Simulation summary

compound; functional; V/N [Å3/atom]; experiment
zinc-blende HgSe; r²SCAN+rVV10; 29.0; volume = 28.15 Å³/atom (diffraction)